Computed values

compound  symmetry  system  functional  volume [Å³ per atom]  experimental value
2H-SiC  P6$_3$mc, no. 186  +1.5% biaxial strain in the (10-10) plane  Vashishta (force field)  10.4  unstrained SiC (P63mc): volume 10.34 Å³/atom (diffraction)